First-principles data

## Co2 Sn3 (P6_3/mmc)
OFR2 results
D(E) averaged from about 0.2 eV below to about 0.2 eV above EF: 0.725 states/eV per atom

## PtBiS (P213)
PET-MAD-S 1.6 (machine-learned potential) results
lowest optical phonon frequency at Γ (imaginary shown as negative): 51.99 cm⁻¹

## hexagonal LaH3O3, neutral missing O atom, 28-atom simulation cell
HSE06 results
calculated widest gap in the density of states around EF: 4.873 eV
calculated HOMO-LUMO gap: 4.873 eV

## Ag1 F6 Te1 (Fm-3m), (0 0 1) surface, film 8.6 angstroms in thickness
TM results
remark: doubtful: it includes the strain energy of another functional's geometry
surface energy γ: 0.18 J m⁻²

## Cu2 Ge1 S2 Se2 Zn1 (Pmn2_1), I-for-S substitution (site 1 of 2), doped with 25% iodine
HSE06 results
calculated widest gap in the density of states around EF: 0.625 eV
calculated HOMO-LUMO gap: 0.000 eV
lab value: Cu2 Ge1 S2 Se2 Zn1 (alloy, I-4): band gap = 1.69 eV (film, external quantum efficiency edge)

## N1 Y5 (R-3m), C-for-N substitution, 1/4 substitution
HSE06 results
remark: doubtful: it includes the strain energy of another functional's geometry
substitutional energy: 2.09 eV

## RhPdO2 (R-3m), neutral Rh-on-Pd antisite, 28-atom cell
HSE12s results
D(E) averaged from about 0.4 eV below to about 0.4 eV above EF: 0.087 states/eV per atom

## PuRh2Si2 (I4/mmm)
PBEsol results
remark: not the ground state
cell length a: 3.996 Å
c lattice constant: 10.07 Å

## As1 Cd1 P1 Si1 (I2_12_12_1)
PBEsol results
Hill shear modulus: 35.83 GPa
Young's modulus (Voigt–Reuss–Hill average): 92.65 GPa
Poisson's ratio from the Hill-averaged bulk and shear moduli: 0.293
aggregate compressional wave velocity VP: 5.165 km s⁻¹
transverse acoustic velocity vT in polycrystalline form: 2.795 km s⁻¹
Debye temperature (elastic): 329.9 K

## Ca4 Ge3 Mg4 Si1 (I4mm)
HSE06 results
density: 2.941 g/cm3
avg. NN distance rNN: 2.883 Å
cell length a: 6.225 Å
c lattice constant: 14.68 Å
Ge–neighbour distance averaged over the 9 closest atoms: 3.015 Å
Si–neighbour distance averaged over the 9 closest atoms: 3.008 Å

## Au14 In1 Pd1 (Amm2), neutral missing Au atom (site 4 of 7), 32-atom host supercell, chemical potentials taken from the elemental phases
PBEsol results
formation energy: 0.49 eV

## S2 Sc3 Te2 (C2/m), (0 1 0) surface, film 9.4 angstroms in thickness
HSE06 results
D(E) averaged from about 0.2 eV below to about 0.2 eV above EF: 0.338 states/eV per atom

## Au2 Sb1 Sn2 (Cmc2_1)
LDA results
D(E) averaged from about 0.4 eV below to about 0.4 eV above EF: 0.403 states/eV per atom

## In2 Rh1 (P-62m), (10-10) surface, film 19.2 angstroms in thickness
HISS results
D(E) averaged from about 0.2 eV below to about 0.2 eV above EF: 0.326 states/eV per atom

## As5 Sb3 Sc10 Se2 (Pm)
r2SCAN results
ΔEf: -1.52 eV atom⁻¹

## Ce1 Cu2 Li1 P2 (P-3m1)
HSEsol results
net magnetization: 0.17 μB/atom